Q: What does LDA give for α-tungsten disilicide (-2.4% biaxial strain in the (001) plane)?
A: The mean atomic volume is 12.6 A^3/atom.
As measured, unstrained WSi2 (I4/mmm) has a volume of 13.48 Å³/atom (diffraction).

Task: estimate the r2SCAN result for BaSnO<sub>2</sub>S [P4/mmm] (remark: doubtful).
Answer: average DOS within approximately ±0.2 eV of the Fermi level 0.053 states/eV per atom